{"compound": "As4 Ca3 Ga3", "space_group": "C2/m, no. 12", "method": "r2SCAN meta-GGA", "enthalpy of formation [eV per atom]": -0.9}
{"compound": "Ag1 Cu1 O4 Rh1 Ti1", "space_group": "Pm, no. 6", "method": "r2SCAN+U", "enthalpy of formation [eV per atom]": -1.6}
{"compound": "Mg1 Mo2 Se7", "space_group": "P2_1, no. 4", "method": "r2SCAN+rVV10", "enthalpy of formation [eV per atom]": -0.7}
{"compound": "NaCa3Ni2Co2N4", "space_group": "Cmm2", "method": "GGA-PBEsol", "enthalpy of formation [eV per atom]": -0.5}
{"compound": "N2 Ti1 W1", "space_group": "P4/mmm, no. 123", "method": "r2SCAN meta-GGA", "enthalpy of formation [eV per atom]": -0.9}
{"compound": "La2 Nb1 O4", "space_group": "Cm, no. 8", "method": "r2SCAN meta-GGA", "enthalpy of formation [eV per atom]": -3.2}
{"compound": "Y4CoSi2", "space_group": "I4/mmm", "method": "r2SCAN meta-GGA", "enthalpy of formation [eV per atom]": -0.3}
{"compound": "Hf1 Sn4 Ta3", "space_group": "Fmmm, no. 69", "method": "r2SCAN meta-GGA", "enthalpy of formation [eV per atom]": -0.2}
{"compound": "Cr1 F7 W1", "space_group": "P4_2/mmc, no. 131", "method": "r2SCAN+U+rVV10", "enthalpy of formation [eV per atom]": -2.7}
{"compound": "phoenicochroite (Pb2CrO5)", "method": "r2SCAN+rVV10", "enthalpy of formation [eV per atom]": -1.7, "experimental value": "formation enthalpy -1172 kJ/mol (298.15 K, acid solution calorimetry)"}
{"compound": "Ag1 Ta2 Te6 Y1", "space_group": "P-1, no. 2", "method": "r2SCAN+rVV10", "enthalpy of formation [eV per atom]": -0.6}
{"compound": "Ag1 Li1 Te1", "space_group": "I-4c2, no. 120", "system": "spin polarization neglected", "method": "r2SCAN+rVV10", "enthalpy of formation [eV per atom]": -0.6}
{"compound": "ScGaHfO5", "space_group": "Cc", "method": "r2SCAN meta-GGA", "enthalpy of formation [eV per atom]": -3.2}
{"compound": "Sc2Mg3Co3", "space_group": "P-3m1", "method": "r2SCAN meta-GGA", "enthalpy of formation [eV per atom]": -0.1}
{"compound": "Pm1 Sn3 U1", "space_group": "C2/m, no. 12", "method": "r2SCAN meta-GGA", "enthalpy of formation [eV per atom]": -0.5}
{"compound": "Be2 Mg1 Te5 Zn2", "space_group": "Pc, no. 7", "method": "r2SCAN+rVV10", "enthalpy of formation [eV per atom]": -0.6}
{"compound": "ZrTa2Ge3", "space_group": "Pnma", "method": "r2SCAN meta-GGA", "enthalpy of formation [eV per atom]": -0.3}
{"compound": "Ba3 Ga1 N4 Ti1", "space_group": "P-1, no. 2", "method": "r2SCAN meta-GGA", "enthalpy of formation [eV per atom]": -1.0}
{"compound": "Pd3 S1 V1", "space_group": "Cc, no. 9", "method": "r2SCAN meta-GGA", "enthalpy of formation [eV per atom]": -0.3}
{"compound": "Ni2ScNbO6", "space_group": "R32", "method": "r2SCAN+U", "enthalpy of formation [eV per atom]": -2.5}
{"compound": "Hf1 Mn2 Ti1", "space_group": "Fm-3m, no. 225", "method": "r2SCAN meta-GGA", "enthalpy of formation [eV per atom]": 0.0}
{"compound": "Br1 Cl5 Cs2 Sb1", "space_group": "I4_1/amd, no. 141", "method": "HSEsol", "enthalpy of formation [eV per atom]": -1.5}
{"compound": "Nb3 S4", "space_group": "Pmma, no. 51", "method": "r2SCAN meta-GGA", "enthalpy of formation [eV per atom]": -1.3}
{"compound": "C1 Mo2 Nb3", "space_group": "P2_1/m, no. 11", "method": "r2SCAN meta-GGA", "enthalpy of formation [eV per atom]": -0.3}
{"compound": "Ba1 F4 V1", "space_group": "Cmc2_1, no. 36", "method": "r2SCAN+U", "enthalpy of formation [eV per atom]": -3.6}
{"compound": "Ba1 Bi1 In1", "space_group": "P3m1, no. 156", "method": "r2SCAN+rVV10", "enthalpy of formation [eV per atom]": -0.8}
{"compound": "Heusler Pd2MnIn", "method": "r2SCAN meta-GGA", "enthalpy of formation [eV per atom]": -0.6}
{"compound": "O8 Ti3 Zn2", "space_group": "P2_1/c, no. 14", "method": "r2SCAN meta-GGA", "enthalpy of formation [eV per atom]": -2.7}
{"compound": "Ba3 O12 Re2 Sr1 Ti2", "space_group": "Pn-3m, no. 224", "method": "r2SCANh", "enthalpy of formation [eV per atom]": -2.9}
{"compound": "C2 Mo1 Ta2", "space_group": "P6_3/mmc, no. 194", "method": "r2SCAN meta-GGA", "enthalpy of formation [eV per atom]": -0.4}
{"compound": "As1 C4 Ta2 Ti1 V2", "space_group": "P6_3/mmc, no. 194", "method": "r2SCAN meta-GGA", "enthalpy of formation [eV per atom]": -0.8}
{"compound": "N1 O4 Zr1", "space_group": "P-1, no. 2", "method": "r2SCAN+rVV10", "enthalpy of formation [eV per atom]": -2.0}